Compound & Symmetry & Case & experiment & Method & Remark & Volume per atom [Å³ per atom] \\
\hline
Ag2CuAl2 & #139 & - & - & r2SCAN & - & 15.5 \\
TaGe2 & #12 & - & TaGe2 (P6222): volume = 15.79 Å³/atom (diffraction) & CHGNet 0.3.0 (machine-learned potential) & doubtful: it relaxed to a cell whose proportions differ from the given one's by over 8% & 18.1 \\
SnGe4Si7 & #156 & biaxially strained by -1.5% in the (0001) plane & - & PET-OMat-S (machine-learned potential) & - & 22.0 \\
Ta4Ru2NiAl9 & P4mm & -1.5% biaxial strain in the (001) plane & - & PBEsol & - & 14.9 \\
Ba2ZnBi2 & #72 & -1.2% [010] uniaxial strain & unstrained Ba2ZnBi2 (Ibam): volume = 36.96 Å³/atom (200 K, diffraction) & HSE06 & - & 37.7 \\
ilmenite-type MnGeO3 & R-3 & -1.5% biaxial strain in the (0001) plane & unstrained MnGeO3 (Pbca): volume = 12.07 Å³/atom (diffraction) & SevenNet-0 (machine-learned potential) & - & 10.7 \\
Be2SnPbAs4 & #82 & at a pressure of 2 GPa & - & HSE06 & - & 21.9 \\
C18H12P4 & #2 & at a pressure of 3 GPa & - & r²SCAN+D3(BJ) & - & 10.3 \\
NiCu6 & #12 & - & - & EAM (force field) & - & 11.7 \\
HfScIr2 & #225 & - & - & r²SCAN+rVV10 & - & 16.9 \\
Ga3AlBSb5 & #160 & - & - & BEEF-vdW & - & 28.2 \\
RbTe & #55 & - & - & PBEsol & - & 37.9 \\